DFT results

Within r2SCAN+D3(BJ), C4H5N3O2 [P1] is found to have a lattice parameter a of 3.918 angstrom, a cell length b of 5.652 angstrom, a unit cell dimension c of 6.061 angstrom, a density ρ of 1.624 g/cm^3, a mean NN distance of 1.171 angstrom and a shortest H nearest-neighbour distance of 1.079 angstrom. In the lab, it shows a = 3.898, b = 5.723, c = 6.267 Å (single crystal, 104.8 K, single-crystal X-ray diffraction, on the paper's own axes).

Within DFT (r2SCAN), VW2Si6 [Immm] (-0.8% strain applied along the [100] axis) is found to have a lattice parameter a of 3.163 angstrom, a cell length b of 7.793 angstrom, a unit cell dimension c of 9.567 angstrom, a density ρ of 8.268 g/cm^3, a mean NN distance of 2.564 angstrom and a shortest V nearest-neighbour distance of 2.560 angstrom.

Within hybrid DFT (HSE06), Nb2Co2SiGe [P-4m2] (+2.4% strain applied along the [001] axis) is found to have a lattice parameter a of 3.936 angstrom, a unit cell dimension c of 5.735 angstrom, a density ρ of 7.560 g/cm^3, a mean NN distance of 2.429 angstrom, a shortest Co nearest-neighbour distance of 2.418 angstrom and a largest Co–ligand distance in the first coordination shell of 2.451 angstrom.

SrCaPd2Al4Si2 [C2] (under biaxial strain of -1.2% in the (100) plane) was studied in DFT (r2SCAN), where its lattice parameter a equals 5.977 angstrom, its cell length b equals 10.87 angstrom, its unit cell dimension c equals 5.806 angstrom, its density ρ equals 4.450 g/cm^3, its mean NN distance equals 2.628 angstrom and its shortest Ca nearest-neighbour distance equals 3.135 angstrom.

Sr2Pt3AuGa4 [P-4m2] (under biaxial strain of +1% in the (001) plane) was studied in DFT (r2SCAN), where its lattice parameter a equals 4.524 angstrom, its unit cell dimension c equals 9.931 angstrom, its density ρ equals 10.10 g/cm^3, its mean NN distance equals 2.700 angstrom, its shortest Pt nearest-neighbour distance equals 2.502 angstrom and its largest Pt–ligand distance in the first coordination shell equals 2.582 angstrom.

Within DFT (r2SCAN), Zr4GeCdC2 [P-6m2] is found to have a lattice parameter a of 3.342 angstrom, a unit cell dimension c of 14.47 angstrom, a density ρ of 6.812 g/cm^3 and a mean NN distance of 2.488 angstrom.

Mn23C6 [Fm-3m] (at 6 GPa) was studied in DFT-PBEsol (remark: doubtful), where its lattice parameter a equals 10.17 angstrom, its density ρ equals 8.440 g/cm^3, its mean NN distance equals 2.056 angstrom, its shortest C nearest-neighbour distance equals 2.013 angstrom, its largest C–ligand distance in the first coordination shell equals 2.034 angstrom and its relative volume change equals -2.179 %. When Mn23C6 (Cr23C6 type, Fm-3m) at ambient pressure is measured, a = 10.61 Å (X-ray diffraction). When Mn23C6 (Fm-3m) at ambient pressure is measured, the density is 7.53 g/cm³ (X-ray density).

Within DFT (r2SCAN), Cs3AuGe4 [Pmmn] is found to have a lattice parameter a of 7.255 angstrom, a cell length b of 13.16 angstrom, a unit cell dimension c of 6.160 angstrom, a density ρ of 5.006 g/cm^3 and a mean NN distance of 2.968 angstrom. Experimentally, it has a = 7.179, b = 12.993, c = 6.122 Å (on the paper's own axes).

Within DFT (r2SCAN), scheelite-type calcium molybdate is found to have a lattice parameter a of 5.236 angstrom, a unit cell dimension c of 11.39 angstrom, a density ρ of 4.253 g/cm^3 and a mean NN distance of 1.891 angstrom. Experimentally, CaMoO4 (I41/a) has a = 5.22, c = 11.42 Å (powellite, natural mineral) and a density of 4.22 g/cm³ (powellite).

Within r2SCAN+rVV10, ReTe2Cl12 [P-1] (+2.4% strain applied along the [001] axis) is found to have a lattice parameter a of 6.431 angstrom, a cell length b of 6.910 angstrom, a unit cell dimension c of 10.81 angstrom, a density ρ of 3.539 g/cm^3, a mean NN distance of 2.346 angstrom and a shortest Re nearest-neighbour distance of 2.356 angstrom.

Within DFT (r2SCAN), MgCuAgZn6 [Cm] (under biaxial strain of +1.5% in the (010) plane) is found to have a lattice parameter a of 8.803 angstrom, a cell length b of 3.845 angstrom, a unit cell dimension c of 8.293 angstrom, a density ρ of 7.362 g/cm^3, a mean NN distance of 2.667 angstrom and a shortest Mg nearest-neighbour distance of 2.743 angstrom.

Within DFT (r2SCAN), nickel digermanide [Cmce] is found to have a lattice parameter a of 10.83 angstrom, a cell length b of 5.736 angstrom, a unit cell dimension c of 5.724 angstrom, a density ρ of 7.617 g/cm^3, a mean NN distance of 2.483 angstrom and a shortest Ge nearest-neighbour distance of 2.479 angstrom. As measured, it has a = 10.83, b = 5.763, c = 5.762 Å (on the paper's own axes).

indium nitride [P42/mnm] was studied in hybrid DFT (HSE06), where its lattice parameter a equals 6.054 angstrom, its unit cell dimension c equals 3.537 angstrom, its density ρ equals 6.602 g/cm^3, its mean NN distance equals 2.128 angstrom, its shortest In nearest-neighbour distance equals 2.128 angstrom and its largest In–ligand distance in the first coordination shell equals 2.190 angstrom. When InN (wurtzite, P63mc) is measured, the density is 6.78 g/cm³.

Within DFT (r2SCAN), Sr2Pt4AgSb3 [P-4m2] is found to have a lattice parameter a of 4.659 angstrom, a unit cell dimension c of 10.49 angstrom, a density ρ of 10.42 g/cm^3 and a mean NN distance of 2.804 angstrom.

ilmenite zinc metastannate (+0.5% strain applied along the [0001] axis) was studied in DFT (r2SCAN), where its lattice parameter a equals 5.304 angstrom, its unit cell dimension c equals 14.15 angstrom, its density ρ equals 6.709 g/cm^3, its mean NN distance equals 2.036 angstrom, its shortest Zn nearest-neighbour distance equals 2.034 angstrom and its largest Zn–ligand distance in the first coordination shell equals 2.297 angstrom. Experimentally, unstrained ZnSnO3 (R-3) has a = 5.284, c = 14.091 Å (powder, X-ray diffraction).

Within DFT (r2SCAN), YbPdAs [P-62m] (under an applied pressure of 6 GPa) (remark: doubtful: two programs disagree under PBEsol) is found to have a lattice parameter a of 6.701 angstrom, a unit cell dimension c of 4.129 angstrom and a mean NN distance of 2.680 angstrom. In experiments on YbPdAs (hexagonal ZrNiAl-type, P-62m) at ambient pressure, a = 6.963, c = 3.917 Å (4 K, powder neutron diffraction).

Mo2CoB2 [Immm] was studied in DFT (r2SCAN), where its lattice parameter a equals 3.157 angstrom, its cell length b equals 4.543 angstrom, its unit cell dimension c equals 7.083 angstrom, its density ρ equals 8.906 g/cm^3 and its mean NN distance equals 2.089 angstrom. In experiments on it, a = 3.166, b = 4.568, c = 7.091 Å (powder XRD, on the paper's own axes).

Within DFT (r2SCAN), Zn4Cd6SeSTe8 [P1] (under biaxial strain of -1% in the (001) plane) is found to have a lattice parameter a of 7.576 angstrom, a cell length b of 8.768 angstrom, a unit cell dimension c of 10.04 angstrom, a density ρ of 5.639 g/cm^3, a mean NN distance of 2.598 angstrom and a shortest S nearest-neighbour distance of 2.343 angstrom.

C4H9N7 [P21/m] (at 2 GPa) was studied in r2SCAN+D3(BJ), where its lattice parameter a equals 6.765 angstrom, its cell length b equals 6.246 angstrom, its unit cell dimension c equals 7.568 angstrom, its density ρ equals 1.619 g/cm^3, its mean NN distance equals 1.131 angstrom and its shortest H nearest-neighbour distance equals 1.016 angstrom. Experimentally, C4H9N7 (P21/m) has a = 7.004, b = 7.018, c = 7.719 Å (single crystal, 273.15 K, single-crystal X-ray diffraction, on the paper's own axes).

Within DFT (r2SCAN), Ni8Zn5HgGe2 [Cmmm] is found to have a lattice parameter a of 6.446 angstrom, a cell length b of 10.89 angstrom, a unit cell dimension c of 5.588 angstrom, a density ρ of 9.671 g/cm^3, a mean NN distance of 2.478 angstrom and a shortest Ni nearest-neighbour distance of 2.445 angstrom.

TiMoPtSi3 [Amm2] (+2.4% strain applied along the [001] axis) was studied in DFT-PBEsol, where its lattice parameter a equals 3.272 angstrom, its cell length b equals 3.973 angstrom, its unit cell dimension c equals 13.31 angstrom, its density ρ equals 8.122 g/cm^3, its mean NN distance equals 2.517 angstrom and its shortest Pt nearest-neighbour distance equals 2.363 angstrom.

PuCo2 [Fd-3m] was studied in DFT-PBEsol (remark: doubtful), where its lattice parameter a equals 6.920 angstrom, its density ρ equals 14.51 g/cm^3 and its mean NN distance equals 2.587 angstrom. In experiments on PuCo2 (Fd-3m), a = 7.095 Å (MgCu2 type) and the density is 13.35 g/cm³ (Cu2Mg type, X-ray).

Within DFT (r2SCAN), TiTaNbMo6 [P312] (under biaxial strain of +1.5% in the (0001) plane) is found to have a lattice parameter a of 7.854 angstrom, a unit cell dimension c of 2.752 angstrom, a density ρ of 10.14 g/cm^3, a mean NN distance of 2.743 angstrom, a shortest Mo nearest-neighbour distance of 2.739 angstrom and a largest Mo–ligand distance in the first coordination shell of 2.792 angstrom.

Within DFT (r2SCAN), Hf4NbC4 [I4/m] (-3% biaxial strain in the (001) plane) is found to have a lattice parameter a of 7.038 angstrom, a unit cell dimension c of 4.715 angstrom, a density ρ of 12.16 g/cm^3, a mean NN distance of 2.167 angstrom, a shortest Hf nearest-neighbour distance of 2.164 angstrom and a largest Hf–ligand distance in the first coordination shell of 2.359 angstrom.